Computed values

Q: What does r²SCAN, of the electrons alone give for KSbTe$_{2}$ (R$\bar{3}$m, rhombohedral)?
A: The birefringence is 1.416 and the refractive index is 3.440.

Q: What does r²SCAN+rVV10 give for Ca (P6$_{3}$/mmc, hexagonal)?
A: The density is 1.55 g/cm³ and the cohesive energy is 2.21 eV/atom.
Experimentally, Ca (Fm-3m) has a cohesive energy of 1.83 eV per atom (heat of sublimation). Experimentally, Ca (α fcc, Fm-3m) has a density of 1550 kg/m³ (298 K).

Task: estimate the DFT (r2SCAN) result for ordered MnSe$_{0.5}$S$_{0.5}$ (P4/nmm, tetragonal).
Answer: volume 18.6 Å³/atom

Q: What does a learned potential, quasi-harmonic to first order, on a structure that the potential relaxed and DFT didn't give for CdSe (F$\bar{4}$3m, cubic)?
A: The mean linear thermal expansion at 300 K by a learned potential is 3.0 10⁻⁶/K, the mean linear thermal expansion from 300 to 1000 K by a learned potential is 3.4 10⁻⁶/K, the mean Grüneisen parameter at 300 K by a learned potential is 0.36, the thermal pressure coefficient at 300 K by a learned potential is 0.52 MPa/K, the thermal expansion along a at 300 K by a learned potential is 3.0 10⁻⁶/K and the thermal expansion along b at 300 K by a learned potential is 3.0 10⁻⁶/K.
As measured, CdSe (P63mc) has a linear thermal expansion coefficient of 3.8 10⁻⁶/K (300 K). As measured, CdSe (wurtzite, P63mc) has a linear thermal expansion coefficient of 4.4 10⁻⁶/K (in the basal plane, 300 K).

Q: What does DFT (r2SCAN) give for full-Heusler Ru$_{2}$NbGa?
A: The volume is 14.6 Å³/atom.

Q: What does PBEsol, harmonic give for CaMgZr2N4 (R-3m)?
A: The lowest optical phonon at Γ (negative if imaginary) by PBEsol is 87 cm⁻¹, the highest phonon at Γ without the LO shift by PBEsol is 631 cm⁻¹, the lowest phonon among the waves that double the cell (negative if imaginary) by PBEsol is 58 cm⁻¹, the most imaginary phonon (negative, or 0 if there is none) by PBEsol is 0 cm⁻¹, the top of the phonon spectrum by PBEsol is 631 cm⁻¹ and the mean phonon frequency by PBEsol is 348 cm⁻¹.

Task: estimate the DFT (r2SCAN) result for Ba$_{2}$ZnTeO$_{6}$ (R$\bar{3}$m, rhombohedral).
Answer: electronic permittivity by r2SCAN 3.96

Q: What does DFT (r2SCAN) give for PbAl2O4 (Ama2) (remark: without LO-TO splitting)?
A: The highest zone-center phonon frequency is 865 cm-1.

Task: estimate the G0W0 with the Bethe-Salpeter equation (from r²SCAN) result for (NH4)3Si4H8Cl3 (P2).
Answer: theoretical optical gap by G0W0 and the Bethe-Salpeter equation 4.13 eV, energy of the lowest direct exciton by G0W0 and the Bethe-Salpeter equation 4.13 eV and theoretical binding energy of the exciton that the optical gap counts 0.88 eV

Task: estimate the DD-r²SCANH with spin-orbit coupling result for ZrO2 (Pca21).
Answer: theoretical band gap 6.15 eV
Measurements on ZrO2 (monoclinic, P21/c) find a band gap of 5.83 eV (direct).

Task: estimate the r²SCAN+rVV10 result for Ca$_{2}$LuAgSe$_{4}$ (Cmmm, orthorhombic).
Answer: formation energy -1.83 eV/atom

Q: What does r²SCAN+rVV10 give for PbI$_{2}$ (Pmma, orthorhombic)?
A: The formation energy is -0.60 eV/atom.
When PbI2 (CdI2 type, P-3m1) is measured, the formation enthalpy is -175 kJ/mol.

Task: estimate the DFT (r2SCAN) result for Na$_{3}$Li$_{4}$Zn$_{3}$Cl$_{13}$ (P6$_{3}$, hexagonal).
Answer: volume 23.7 Å³/atom

Q: What does DFT (r2SCAN) give for AuCu3-type YbIn$_{3}$?
A: The volume is 24.4 Å³/atom.
Experimentally, YbIn3 (Pm-3m) has a volume of 24.51 Å³/atom (diffraction).

Q: What does DFT-PBEsol give for PdTe$_{5}$ (P4/mmm, tetragonal) (wavelength: 532, thickness: 10)?
A: The reflectance at 532 nm is 86 %, the plasmonic quality −ε1/ε2 at 532 nm is 2.69, the lightness L* is 94, the redness a* is -1, the yellowness b* is 5 and the chroma C* is 5.

Q: What does DFT (r2SCAN) give for YTiNbO$_{6}$ (P2$_{1}$/c, monoclinic)?
A: The static dielectric constant is 48.6.
In experiments on YTiNbO6 (Pbcn), the static permittivity is 19 (ceramic, at 8.2 GHz).

Q: What does DFT (r2SCAN) give for NaTaMoO$_{6}$ (R3, rhombohedral)?
A: The volume is 12.7 Å³/atom.

Task: estimate the r²SCAN+D4 result for TiSiS$_{4}$ (I$\bar{4}$, tetragonal).
Answer: volume 23.5 Å³/atom

Q: What does r²SCAN+rVV10 give for RbZnAs (P6$_{3}$/mmc, hexagonal)?
A: The net magnetic moment is 0.00 μB/atom.

Task: estimate the r²SCAN+rVV10 result for La$_{3}$S$_{4}$ (I$\bar{4}$3d, cubic).
Answer: volume 23.7 Å³/atom
In the lab, it shows a volume of 23.52 Å³/atom (diffraction).

Q: What does r²SCAN, averaged at 300 K give for cubic BP?
A: The mean hole mass is 0.35 mₑ.

Q: What does DFT (r2SCAN) give for Ba2Sn2TeS3 (Pc)?
A: The net magnetic moment is 0.00 μB/atom.

Task: estimate the r²SCAN+rVV10 result for Ga$_{2}$GeTe (I$\bar{4}$2d, tetragonal).
Answer: formation energy -0.22 eV/atom

Task: estimate the DD-r²SCANH with spin-orbit coupling result for NbBO4 (I41/amd).
Answer: theoretical band gap 4.71 eV

Task: estimate the r²SCAN+rVV10 result for In$_{2}$TeBr (R$\bar{3}$m, rhombohedral).
Answer: formation energy -0.45 eV/atom

Q: What does an optimally tuned hybrid (PBE-based, with a spin-orbit correction) give for K3TlCl4 (Pm-3m)?
A: The theoretical excess of the least direct gap over the band gap, by the optimally tuned hybrid is 0.00 eV.

Task: estimate the derived from G0W0@r²SCAN (with r²SCAN's spin-orbit coupling added) result for CdAs$_{2}$ (Pna2$_{1}$, orthorhombic).
Answer: theoretical mismatch between 1.7 eV and the gap by G0W0 with spin-orbit coupling 0.05 eV

Q: What does derived from HSE06 and from r²SCAN's bands fitted to HSE06's (with spin-orbit coupling) give for olivine Mg$_{2}$GeO$_{4}$ (temperature: 300, bands: hse06, carriers: electrons, doping: 19)?
A: The theoretical band gap with spin-orbit coupling is 5.50 eV.
Experiment gives Mg2GeO4 (spinel, Fd-3m) an optical gap of 5.1 eV (film, spectroscopic ellipsometry).

Q: What does DFT (r2SCAN) give for K2Zn(N3)4 (I-42m)?
A: The net magnetic moment is 0.00 μB/atom.

Task: estimate the DFT (r2SCAN) result for BaHBr (P4/nmm, tetragonal).
Answer: formation energy -1.67 eV/atom

Q: What does r²SCAN+U give for LiNbWO4 (Pmm2)?
A: The volume is 11.1 Å³/atom.

Q: What does GW (G0W0@r²SCAN) give for CoRh(BO$_{3}$)$_{2}$ (R$\bar{3}$, rhombohedral)?
A: The theoretical band gap is 2.39 eV.